Calculated properties

TiTeSe2S2 (space group P-1), +2.4% biaxial strain in the (100) plane by HSE06+D3(BJ) => volume per atom 22.9 Å³ per atom
full-Heusler AlFe2Nb, +1% biaxial strain in the (110) plane by r²SCAN => volume per atom 12.8 Å³ per atom
AlGaScN3 (space group I4mm), at 10 GPa by PBEsol => volume per atom 9.4 Å³ per atom
NaHS (sodium hydrosulfide) (space group I4/m) by SevenNet-0 (machine-learned potential) => volume per atom 18.8 Å³ per atom
Ta2Si (ditantalum silicide) (space group I4/mcm) by r²SCAN => volume per atom 16.0 Å³ per atom
XeF2 (space group I4/mmm), at 2 GPa by r²SCAN+D3(BJ) => volume per atom 18.9 Å³ per atom
GaNiHf (space group I4mm) by MACE-MPA-0 (machine-learned potential) => volume per atom 15.5 Å³ per atom
CdZn2STe2 (space group C222) by HISS => volume per atom 24.5 Å³ per atom
AgNi2W (space group P4/mmm) by LDA => volume per atom 12.8 Å³ per atom
CoAg2SiO4 (space group I-42m) by r²SCAN+rVV10 => volume per atom 12.7 Å³ per atom
CuFr2Cl5 (space group P4/mmm) by r²SCAN => volume per atom 34.5 Å³ per atom
ordered PbSnSeTe0.5S0.5 (space group Cm) by vdW-DF2 => volume per atom 33.6 Å³ per atom
Mg2Au2Y (space group I4/mmm) by MS-B86bl => volume per atom 21.6 Å³ per atom
AgAlTe2 (silver aluminum telluride) (space group Pmn2_1), +0.8% biaxial strain in the (100) plane by LDA => volume per atom 29.6 Å³ per atom; vs experimental value: unstrained AgAlTe2 (I-42d): volume = 29.31 Å³/atom (diffraction)
ordered Ba0.5Sr0.5O2 (space group Cmmm), +1% biaxial strain in the (100) plane by r²SCAN+D4 => volume per atom 15.5 Å³ per atom
KAcSe2 (space group R-3m), -3% biaxial strain in the (0001) plane by r²SCAN+D3(BJ) => volume per atom 32.8 Å³ per atom